## AgAl₄Au₄Sr₂Zn [C2/m]
PET-MAD-S 1.6 (machine-learned potential) results
volume: 20.9 Å3/atom

## TiW₃ [C2/m]
BEEF-vdW results
volume: 16.1 Å3/atom

## CsRbSe [P4/nmm]
sX-LDA results
volume: 39.2 Å3/atom

## hexagonal MoP
PBEsol results
volume: 14.1 Å3/atom
lab value: volume = 14.35 Å³/atom (diffraction)